Computed values

GLLB-SC gives vacancy-ordered double perovskite cesium tin(IV) chloride (at 4.5 GPa) a mean electron mass of 0.44 m_e.
SevenNet-l3i5+D3(BJ) (machine-learned potential) predicts that Janus SnSSe (+3% biaxial strain in the (0001) plane, other dimensions held) (remark: without LO-TO splitting) has a top optical phonon of 284 cm-1.
DFT (PBEsol) predicts that Ta₂CSi (Pmm2) has a bulk modulus of 210 GPa.
DFT (PBEsol) predicts that Al₃AsSb₂ (P3m1) has an elastic constant C13 of 31.96 GPa, an elastic constant C33 of 113.8 GPa, an elastic constant C44 of 27.50 GPa, a Poisson's ratio (Hill average) of 0.273, a Vickers hardness (empirical estimate) of 4.706 GPa and a longitudinal speed of sound in a polycrystal of 4.947 km/s.
DFT (r2SCAN) predicts that Ba₂N (dibarium nitride) (R-3m) has an energy of formation of -0.59 eV/atom.
PBEsol+D3 predicts that wurtzite ZnO (P63mc) (+1% uniaxial strain along [0001]) has a volume of 11.7 Å³/atom. As measured, unstrained ZnO (P63mc) has a volume of 11.90 Å³/atom (293 K, diffraction).
DFT-LDA gives MgCd₂Se₃ (I-4m2) a hole mass (harmonic mean over directions) of 0.259 m_e.
PET-MAD-S 1.6 (machine-learned potential) predicts that TiMo₂Pt (P4₂/mmc) (remark: without LO-TO splitting) has a top optical phonon of 371 cm-1.